1. PtS2Se2Ti (P-3m1, no. 164): DFT-LDA (remark: doubtful: it includes the strain energy of another functional's geometry) E_f -0.87 eV per atom
2. CuGaAl (R-3m): RPBE calculated bandgap 0.00 eV
3. ordered Ge0.25Si0.75O2 (Cmmm, no. 65), biaxially strained by +0.8% in the (001) plane: rev-vdW-DF2 harmonic mean of the directional hole effective masses 1.354 m0
4. H4Pb2CuO4Cl2 (P4mm), -2% biaxial strain in the (001) plane: GGA-PBEsol cell volume per atom 13.9 Å^3/atom [measured: unstrained H4Pb2CuO4Cl2 (P4mm): volume = 14.63 Å³/atom (diffraction)]
5. O6PbSrTi2 (P4/mmm, no. 123), pressure: 20 GPa: HSE calculated min. direct gap 2.626 eV
6. MgO3Zn2 (P3m1, no. 156): HSE06@PBE calculated bandgap 3.00 eV [measured: MgO3Zn2 (alloy, P63mc): band gap = 3.99 eV (film, optical transmission)]
7. fluorite-type CoSi2, -4.5% equibiaxial strain in (001), other strain components zero: GGA-PBEsol N(E) within ~0.2 eV of EF 0.309 states/eV per atom, avg. Fermi velocity vF 7.919 10⁵ m/s, E_strained − E_unstrained 77.70 meV per atom, direction-averaged in-plane stress σip (positive for tension) -24.15 GPa
8. LaRh2Ge2 (I4/mmm): GGA-PBEsol cell volume per atom 18.2 Å^3/atom
9. SnGe2S3 (P3m1): GGA-PBEsol (remark: without LO-TO splitting) highest-frequency Γ mode without LO–TO splitting 255 1/cm
10. Ta5SbAs3 (Cm), -1% biaxial strain in the (001) plane: GGA-PBEsol longest As–neighbour distance in the first coordination sphere 2.928 Å, lattice strain Δd/d0 of the (001) planes 0.690 %
11. Ni4O8SnTi (F-43m, no. 216): GGA-PBEsol (remark: not the ground state; without LO-TO splitting) highest-frequency Γ mode without LO–TO splitting 673 1/cm
12. CaF4Mg (Cmmm, no. 65), uniaxially strained by +3.6% along [100]: HSE06@PBE calculated min. direct gap 8.791 eV
13. Cu: GGA-PBE B0 139 GPa [measured: bulk modulus = 135.3 GPa (single crystal, from literature single-crystal elastic constants)]
14. O9SnSr3Ti2 (P4/mmm, no. 123): GGA-PBE (remark: without LO-TO splitting) highest-frequency Γ mode without LO–TO splitting 761 1/cm
15. HfZrO4 (Pc), -3% biaxial strain in the (001) plane: GGA-PBEsol (remark: doubtful) effective mass of electrons 1.96 m0
16. PbS3Si (R3c, no. 161), uniaxially strained by +1% along [0001]: GGA-PBEsol calculated bandgap 1.42 eV
17. AsIn3PSb (P3m1, no. 156): SCAN cell volume per atom 29.2 Å^3/atom
18. Li2O7P2Pd (Imma, no. 74), uniaxially strained by +2.25% along [100]: GGA-PBE E_strained − E_unstrained 0.367 meV per atom, uniaxial normal stress (compression negative) 0.532 GPa
19. Ti2InC (P63/mmc), at 9 GPa: LDA (VWN) N(E) within ~0.2 eV of EF 0.301 states/eV per atom
20. Ni3PdGeSi3 (Pm), on the lattice of Pt3PdGeSi3: DFT-LDA average nearest-neighbor distance 2.372 Å, average distance from the Ni site to its 10 nearest neighbors 2.645 Å
21. GeO7SiY2 (Pm, no. 6): GGA-PBE (remark: doubtful) harmonic mean of the directional hole effective masses 6.188 m0
22. BiI3 (P-31m, no. 162): PBE+D3(BJ) calculated bandgap 2.17 eV [measured: BiI3 (layered rhombohedral): band gap = 1.67 eV (indirect)]
23. IrSiTa (Pnma, no. 62): GGA-PBEsol cell volume per atom 14.5 Å^3/atom [measured: volume = 14.64 Å³/atom (diffraction)]
24. Ga2In2SSe3 (P3m1, no. 156): PET-OMat-S+D3(BJ) (machine-learned potential) lowest Γ-point phonon frequency excluding acoustic modes (imaginary reported as negative) 18.89 1/cm